revPBE gives chalcopyrite copper indium sulfide (I-42d, no. 122) a longitudinal sound velocity of 4.53 km s⁻¹, a speed of sound (shear) of 2.37 km s⁻¹ and a Debye temperature θ_D of 276 K. Measurements on it find a Debye temperature of 273 K (T -> 0 K).
optB86b-vdW predicts that A15 V3Ir has a longitudinal sound velocity of 6.25 km s⁻¹, a speed of sound (shear) of 3.43 km s⁻¹ and a Debye temperature θ_D of 477 K. As measured, V3Ir (Pm-3n) has a Debye temperature of 460 K (calorimetric, specific heat).
BEEF-vdW predicts that hcp Sc (P63/mmc) has a longitudinal sound velocity of 5.54 km s⁻¹, a speed of sound (shear) of 3.14 km s⁻¹ and a Debye temperature θ_D of 357 K. When it is measured, the longitudinal speed of sound is 5.57 km/s (polycrystal, transducer transit time), the transverse speed of sound is 3.07 km/s (polycrystal, transducer transit time) and the Debye temperature is 346.1 K (calorimetric, low-temperature heat capacity).
DFT-r2SCAN gives NaCl-type sodium bromide a longitudinal sound velocity of 3.53 km s⁻¹, a speed of sound (shear) of 2.04 km s⁻¹ and a Debye temperature θ_D of 225 K. In the lab, it shows a longitudinal speed of sound of 3.28 km/s (at 298 K), a transverse speed of sound of 1.885 km/s (298 K) and a Debye temperature of 224 K (NaCl structure, 298 K, from elastic constants).
r2SCAN+D3 predicts that gamma′-Ni3Al (Pm-3m) has a longitudinal sound velocity of 6.72 km s⁻¹, a speed of sound (shear) of 3.69 km s⁻¹ and a Debye temperature θ_D of 544 K. In experiments on it, the Debye temperature is 462 K (from elastic constants, from measured elastic constants).
BLYP gives Heusler LiPd2Ge (Fm-3m, no. 225) a longitudinal sound velocity of 3.90 km s⁻¹, a speed of sound (shear) of 1.56 km s⁻¹ and a Debye temperature θ_D of 197 K. In the lab, it shows a Debye temperature of 244 K (from the heat capacity's T³ term, on a polycrystal).
r2SCAN+D3 gives L12 ZrRh3 a longitudinal sound velocity of 6.06 km s⁻¹, a speed of sound (shear) of 3.37 km s⁻¹ and a Debye temperature θ_D of 451 K. Experiment gives it a Debye temperature of 436 K (calorimetric).
vdW-DF3-opt2 predicts that fluorite-type lutetium dihydride (Fm-3m, no. 225) has a longitudinal sound velocity of 4.32 km s⁻¹, a speed of sound (shear) of 2.54 km s⁻¹ and a Debye temperature θ_D of 381 K. Experimentally, LuH2 (Fm-3m) has a Debye temperature of 361 K.
optB86b-vdW gives zinc-blende AlAs (F-43m) a longitudinal sound velocity of 5.83 km s⁻¹, a speed of sound (shear) of 3.34 km s⁻¹ and a Debye temperature θ_D of 384 K. When it is measured, the longitudinal speed of sound is 5.7 km/s (approximate, derived from GaAs/AlAs superlattice line frequencies with elastic model, along growth axis, Raman folded acoustic phonons) and the Debye temperature is 417 K (cubic, 300 K).
r2SCAN+D4 predicts that LuCo3B2 (P6/mmm, no. 191) has a longitudinal sound velocity of 6.52 km s⁻¹, a speed of sound (shear) of 3.85 km s⁻¹ and a Debye temperature θ_D of 583 K. In experiments on it, the Debye temperature is 476 K (calorimetric, specific heat).
rev-vdW-DF2 gives rutile CrO2 (P42/mnm) a longitudinal sound velocity of 9.00 km s⁻¹, a speed of sound (shear) of 4.84 km s⁻¹ and a Debye temperature θ_D of 746 K.
vdW-DF2 gives C16 Zr2Ni a longitudinal sound velocity of 4.37 km s⁻¹, a speed of sound (shear) of 1.50 km s⁻¹ and a Debye temperature θ_D of 183 K. As measured, it has a longitudinal speed of sound of 4.3 km/s (tetragonal CuAl2-type, 300 K, ultrasonic sound velocity), a transverse speed of sound of 1.801 km/s (tetragonal CuAl2-type, 300 K, ultrasonic sound velocity) and a Debye temperature of 216 K (CuAl2 type).